First-principles data

With DFT-PBE, we obtain for cubic CsGeCl3 in Pm-3m a D_calc of 3.402 g/cm^3, a ⟨d_NN⟩ of 2.891 Å, an a-axis lattice constant of 5.339 Å and an average nearest-neighbor distance at the 6-coordinate Ge site of 2.670 Å. Experiment gives it a = 5.475 Å (cubic, 448 K). Experiment gives CsGeCl3 (hexagonal) a density of 3.15 g/cm³ (298 K).
Calculations on tetragonal ZrWO5 in I4mm with DFT-PBEsol yield a D_calc of 4.316 g/cm^3, a ⟨d_NN⟩ of 1.872 Å, an a-axis lattice constant of 5.300 Å, a c of 9.727 Å and an average nearest-neighbor distance at the 5-coordinate Zr site of 2.021 Å.
With Vashishta (force field), we obtain for orthorhombic tridymite (silica) in C2221 (+3% [010] uniaxial strain) an E_strain of 2.086 meV per atom and a uniaxial normal stress (compression negative) of 1.580 GPa.
Calculations on tetragonal copper(I) vanadate (Cu3VO4) in I-42m with r2SCAN+D3(BJ)-ATM yield a calculated band-gap energy of 0.43 eV. In experiments on it, the optical gap is 1.17 eV (roughly, at an unstated temperature, by diffuse reflectance, on a powder).
With SCAN, we obtain for wurtzite gallium nitride in P63mc an atomic volume of 11.7 Å³/atom. Measurements on it find a volume of 11.52 Å³/atom (diffraction).
Calculations on hexagonal TiZn in P-6m2 with DFT-r2SCAN (remark: doubtful: it includes the strain energy of another functional's geometry) yield a formation energy of 0.00 eV per atom.
Calculations on rutile hafnium oxide in P42/mnm (+3.6% [100] uniaxial strain) with DFT-PBEsol (remark: without LO-TO splitting) yield a top zone-centre optical mode of 784 cm^-1. When unstrained HfO2 (P21/c) is measured, the highest zone-centre phonon is 773 cm⁻¹ (Raman scattering).
With DFT-PBE, we obtain for FeMnPdNi in Pmmm a magnetic moment of 1.88 μB per atom.
Calculations on cubic In4AsN3 in P-43m (+0.75% [111] uniaxial strain) with PET-MAD-S 1.6 (machine-learned potential) yield an atomic volume of 18.4 Å³/atom.
Calculations on monoclinic ordered Hf0.5Zr0.5S2 in C2/m (ordered C2/m structure with 67% unlike-atom pairs) with r2SCAN+D3(BJ) yield an atomic volume of 22.4 Å³/atom.
With DFT-PBEsol, we obtain for rhombohedral lithium aluminum hexahydride (Li3AlH6) in R-3 a calculated band-gap energy of 3.37 eV.
Calculations on rhombohedral HfTi2Nb2N5 in R3m with LAK yield a calculated band-gap energy of 0.00 eV.
Calculations on rhombohedral Ta4WC5 in R-3m with LAK yield a density of states N(E) averaged over approximately E_F ± 0.2 eV of 0.374 states/eV per atom.
With DFT-PBE, we obtain for MnFe2Pt2Ni7 in Pmmm a formation energy of -0.16 eV per atom.
With DFT (LDA), we obtain for cubic LiIrSc2 in Fm-3m (remark: without LO-TO splitting) a top zone-centre optical mode of 418 cm^-1.
With HSE06@PBE, we obtain for Cd2ZnS2Se in Imm2 (-1.6% biaxial strain in the (010) plane) a calculated band-gap energy of 1.73 eV.
Calculations on tetragonal ordered CeTe0.5S0.5 in P4/mmm (+0.5% biaxial strain parallel to (100)) with DFT-PBEsol (remark: doubtful) yield a density of states N(E) averaged over approximately E_F ± 0.2 eV of 3.271 states/eV per atom and a spin polarization ratio near the Fermi energy of 63.99 %.
Calculations on orthorhombic ordered SnS0.5Se0.5 in Pmm2 (+2% (001) biaxial strain, out-of-plane dimension fixed) with DFT-PBE yield a ⟨d_NN⟩ of 2.858 Å, a minimum distance from Sn to its nearest neighbors of 2.778 Å and a longest Sn bond length in the first coordination shell of 3.304 Å.
Calculations on hexagonal tungsten mononitride (WN) in P63mc with DFT-r2SCAN yield a density of states N(E) averaged over approximately E_F ± 0.2 eV of 0.662 states/eV per atom and a Fermi velocity averaged over the Fermi surface of 4.120 10⁵ m/s.
Calculations on rock-salt ZnTe in Fm-3m with DFT-PBEsol yield an atomic volume of 22.7 Å³/atom. Measurements on ZnTe (F-43m) find a volume of 28.08 Å³/atom (diffraction).
Calculations on TaGe in P63/mmc with DFT-PBEsol (remark: doubtful) yield a Fermi velocity averaged over the Fermi surface of 3.663 10⁵ m/s.
Calculations on orthorhombic GeSi2O6 in C222 with DFT-PBE yield an electron band mass of 0.54 m_e.
Calculations on InGaBi2 in P4/mmm (+1.5% biaxial strain in the (001) plane) with MS2 yield a density of states N(E) averaged over approximately E_F ± 0.2 eV of 0.543 states/eV per atom and a Fermi velocity averaged over the Fermi surface of 9.228 10⁵ m/s.
With r2SCAN+rVV10, we obtain for trigonal HfMoSe4 in P-3m1 a density of states N(E) averaged over approximately E_F ± 0.4 eV of 0.137 states/eV per atom.
Calculations on orthorhombic Ru2RhCo in Pmm2 with DFT-r2SCAN yield a density of states N(E) averaged over approximately E_F ± 0.4 eV of 1.020 states/eV per atom and a maximum site-projected spin moment of 1.814 μB.
Calculations on monoclinic Cu6SeS5 in Cm with AM05 yield a formation energy of -0.10 eV per atom.
With LDA (VWN), we obtain for cubic TaZn2 in Fd-3m (uniaxial ε_[111] = +1%, ε_⊥ = 0) (remark: doubtful: it includes the strain energy of another functional's geometry) an E_strain of 11.52 meV per atom.
Calculations on InBiS2 in P3m1 with WC yield a calculated band-gap energy of 1.05 eV.
Calculations on γ'-molybdenum monocarbide with DFT (LDA) (remark: doubtful: it includes the strain energy of another functional's geometry) yield a formation energy of -0.13 eV per atom. As measured, MoC (simple hexagonal, P-6m2) has a formation enthalpy of -8.4 kJ/mol (298 K).
Calculations on rhombohedral TiCr3S6 in R3 with DFT-PBEsol yield a D_calc of 4.175 g/cm^3, a ⟨d_NN⟩ of 2.330 Å, an a-axis lattice constant of 5.788 Å, a c of 16.30 Å and an average nearest-neighbor distance at the 4-coordinate S site of 2.356 Å.
Calculations on cubic MnPtGa2 in Fm-3m (at the lattice parameters of MnCoGa2) with DFT (LDA) yield a ⟨d_NN⟩ of 2.461 Å and an average nearest-neighbor distance at the 8-coordinate Pt site of 2.461 Å.
With rigid-ion Morse (force field), we obtain for Ruddlesden-Popper strontium orthostannate in I4/mmm (remark: without LO-TO splitting) a top zone-centre optical mode of 752 cm^-1.